Simulation summary

With PET-OMAD-S (machine-learned potential), we obtain for BiPbRh in Ima2, no. 46 (remark: without LO-TO splitting) a highest phonon wavenumber at q = 0 (without LO–TO splitting) of 160 1/cm. Calculations on GaIn2ScO6 in P-6m2, no. 187 with SevenNet-l3i5 (machine-learned potential) (remark: without LO-TO splitting) yield a highest phonon wavenumber at q = 0 (without LO–TO splitting) of 611 1/cm. With PET-OMat-S+D3(BJ) (machine-learned potential), we obtain for β-indium monoselenide (remark: without LO-TO splitting) a highest phonon wavenumber at q = 0 (without LO–TO splitting) of 221 1/cm. Experiment gives it a highest zone-centre phonon of 226.7 cm⁻¹ (single crystal, Raman). With SevenNet-l3i5+D3(BJ) (machine-learned potential), we obtain for Sb2STe2 in R3m, no. 160 (remark: without LO-TO splitting) a highest phonon wavenumber at q = 0 (without LO–TO splitting) of 225 1/cm. With PET-OMat-S (machine-learned potential), we obtain for Al2CuAg2 in C2/m, no. 12 (remark: without LO-TO splitting) a highest phonon wavenumber at q = 0 (without LO–TO splitting) of 269 1/cm. With PET-OMat-S (machine-learned potential), we obtain for NiCo2Ge2 in P3m1 (remark: without LO-TO splitting) a highest phonon wavenumber at q = 0 (without LO–TO splitting) of 337 1/cm. Calculations on AlGaLi2O4 in C2/m, no. 12 with MACE-MPA-0 (machine-learned potential) (remark: without LO-TO splitting) yield a highest phonon wavenumber at q = 0 (without LO–TO splitting) of 617 1/cm. With SevenNet-0 (machine-learned potential), we obtain for MnKS2 in C2/c, no. 15 (remark: without LO-TO splitting) a highest phonon wavenumber at q = 0 (without LO–TO splitting) of 442 1/cm. Calculations on MoHfAs4 in Cm, no. 8 with PET-MAD-S 1.6 (machine-learned potential) (remark: without LO-TO splitting) yield a highest phonon wavenumber at q = 0 (without LO–TO splitting) of 258 1/cm. With optB88-vdW, we obtain for SnTaS4 in P2/m, no. 10 (remark: without LO-TO splitting) a highest phonon wavenumber at q = 0 (without LO–TO splitting) of 341 1/cm. With PET-MAD-S 1.6 (machine-learned potential), we obtain for W2MoGeSi5 in Cm (remark: without LO-TO splitting) a highest phonon wavenumber at q = 0 (without LO–TO splitting) of 422 1/cm. With PBE, we obtain for Al2GaIn2Sb5 in R3m, no. 160 (remark: without LO-TO splitting) a highest phonon wavenumber at q = 0 (without LO–TO splitting) of 306 1/cm.